First-principles data

EuTlSSe (R3m), on the lattice of YbTlSSe
functional: r2SCAN
remark: doubtful
N(E) within ~0.2 eV of E$_{F}$: 0.768 states/eV per atom
spin polarization near the Fermi level: 54.84 %

Ti$_{2}$NbZrSi$_{4}$ (Pmm2)
functional: PBEsol
N(E) within ~0.2 eV of E$_{F}$: 0.558 states/eV per atom

Ga$_{2}$S$_{3}$ (Imm2), 2 GPa
functional: SCAN
volume per atom: 20.8 Å³ per atom
measured: Ga2S3 (Cc) at ambient pressure: volume 21.34 Å³/atom (294 K, diffraction)

Sn$_{4}$C$_{3}$Ge (R3m), (0001) biaxial strain, ε = +0.8%
functional: LDA
N(E) within ~0.2 eV of E$_{F}$: 0.126 states/eV per atom
average in-plane stress (tensile positive): 1.460 GPa

AlGaB2N4 (Amm2), +1% uniaxial strain along [001]
functional: r2SCAN
hole conductivity effective mass (directional harmonic mean): 0.617 m_0
E$_{strain}$: 1.086 meV/atom
σ$_{uniaxial}$ (tensile > 0): 4.397 GPa

YAgCs$_{2}$F$_{6}$ (Fm$\bar{3}$m)
functional: SevenNet-l3i5 (machine-learned potential)
Hill shear modulus: 11.41 GPa
Young's modulus (Voigt–Reuss–Hill average): 31.04 GPa
c$_{11}$: 52.16 GPa
c$_{12}$: 29.68 GPa
c$_{44}$: 11.52 GPa
Poisson's ratio (Voigt–Reuss–Hill average): 0.361

rock-salt SrS (Fm-3m), +3% uniaxial strain along [001], other dimensions held
functional: HSE03
calculated E$_{gap}$: 3.28 eV
measured: unstrained SrS (face-centred cubic, Fm-3m): band gap 4.3 eV

Bi$_{2}$O$_{3}$ (P$\bar{4}$2$_{1}$c)
functional: r2SCAN
volume per atom: 17.3 Å³ per atom
measured: volume 16.91 Å³/atom (diffraction)